Simulation summary

PBE gives monoclinic CsH2AsO4 (P21/m) (uniaxially strained by +0.5% along [100]) a longest distance from Cs to its first shell of neighbours of 3.760 Å and a mean transverse strain of -0.096 %.
PET-OMat-S (machine-learned potential) gives SnMoO5 (I4mm) (at 1.5 GPa) a volume of 19 Å³ per atom.
PBE+rVV10L gives trigonal Mg4Sn3SiAs8 (P3m1) a calculated band gap of 0.0 eV.
PBEsol predicts that tetragonal Ba2CuTeO6 (I4/mmm) (remark: doubtful) has a lattice constant a of 5.620 Å and a lattice constant c of 8.421 Å.
HSE06@PBE predicts that zinc-blende SiGe (F-43m) (+1.12% shear strain between [110] and [001]) has a calculated band gap of 1.0 eV. When Si0.5Ge0.5 (alloy, amorphous) is measured, the optical gap is 1.43 eV (film, hydrogenated a-Si,Ge:H, about 50 at.% Ge, magnetron sputtered, Tauc plot).
PBE gives trigonal InGaNSb (P3m1) a density of states within about 0.2 eV of the Fermi level of 0.203 states/eV per atom.
GLLB-SC predicts that tetragonal CdSnO2 (cadmium tin oxide) (P4mm) has a calculated band gap of 1.2 eV.
LAK gives orthorhombic Al4PAs3 (Pmm2) a calculated smallest direct gap of 2.161 eV.
HSE03 predicts that alpha-La2S3 (ε_biax = +1% in the (001) plane) has a calculated band gap of 1.4 eV. In experiments on unstrained La2S3 (phase not stated), the band gap is 2.91 eV.
PW91 gives tetragonal BaSrTi2O6 (barium strontium titanium oxide) (P4/mmm) an energy of formation of -3.3 eV per atom.
PET-MAD-S 1.6 (machine-learned potential) gives tetragonal Ga2AlSbAs2 (I-4m2) an energy of formation of -0.4 eV per atom.
HSE03 predicts that wurtzite MgO (P63mc) has a calculated smallest direct gap of 4.836 eV. Experiment gives MgO (Fm-3m) a band gap of 7.8 eV.
MACE-MPA-0+D3(BJ) (machine-learned potential) gives orthorhombic Sc4InN5 (scandium indium nitride) (Immm) a volume of 11 Å³ per atom.
GFN1-xTB (tight binding) predicts that omega-phase Ti (ε_biax = +2% in the (10-10) plane) has an energy relative to the unstrained cell of 10.98 meV/atom and a mean in-plane stress, positive in tension of 4.234 GPa.
SevenNet-l3i5 (machine-learned potential) predicts that zincblende AlP (F-43m) has a volume of 21 Å³ per atom.
MACE-MPA-0 (machine-learned potential) predicts that tetragonal intermetallic Fe2GaAl (P4/mmm) (remark: without LO-TO splitting) has a top optical phonon of 294 cm⁻¹.